DFT results

Bi2Mn2Te5 (space group P-3m1, trigonal) / r²SCAN+rVV10 / calculated E_g 0.92 eV
AlH3 (space group Pm-3m, cubic) / hybrid DFT (HSE06) / calculated E_g 1.85 eV [measured: AlH3 (R-3c): optical gap = 3.72 eV (powder, UV-vis diffuse reflectance absorption edge)]
Rb2LiScF6 (space group P4/mmm, tetragonal) / hybrid DFT (HSE06) / calculated E_g 7.20 eV
rhombohedral PbZrO3 (space group R3c, rhombohedral) / DD-r²SCANH with spin-orbit coupling / calculated E_g 4.39 eV